When orthorhombic titanium orthosilicate (space group #30) is calculated with rigid-ion Morse (force field) (remark: doubtful: it relaxed to a cell whose proportions differ from the given one's by over 8%; without LO-TO splitting), the highest-frequency Γ mode without LO–TO splitting is 955 cm⁻¹. We ran MACE-MPA-0 (machine-learned potential) on monoclinic RbMg4LaAs4 (space group #10) (remark: without LO-TO splitting) and found that its highest-frequency Γ mode without LO–TO splitting is 261 cm⁻¹. We ran MACE-MPA-0 (machine-learned potential) on trigonal ordered AlP0.5Sb0.5 (space group #156) (remark: without LO-TO splitting) and found that its highest-frequency Γ mode without LO–TO splitting is 394 cm⁻¹. When tetragonal TiCrC2 (space group #123) (in the TiNbC2 lattice) is calculated with PET-OMat-S (machine-learned potential) (remark: without LO-TO splitting), the highest-frequency Γ mode without LO–TO splitting is 532 cm⁻¹. We ran MACE-MPA-0 (machine-learned potential) on B1 lithium hydride (remark: without LO-TO splitting) and found that its highest-frequency Γ mode without LO–TO splitting is 666 cm⁻¹. Measurements on LiH (Fm-3m) find a highest zone-centre phonon of 592.4 cm⁻¹. We ran PET-OMAD-S (machine-learned potential) on orthorhombic YNbSi2 (space group #26) (remark: without LO-TO splitting) and found that its highest-frequency Γ mode without LO–TO splitting is 397 cm⁻¹. When a free-standing 2D crystal of molybdenum(IV) selenide (+2.4% in-plane uniaxial strain perpendicular to the shortest lattice vector) is calculated with PET-OMat-S (machine-learned potential) (remark: without LO-TO splitting), the highest-frequency Γ mode without LO–TO splitting is 343 cm⁻¹. We ran non-SCC DFTB+LJ (tight binding) on a free-standing 2D crystal of moly disulfide (remark: without LO-TO splitting) and found that its highest-frequency Γ mode without LO–TO splitting is 727 cm⁻¹.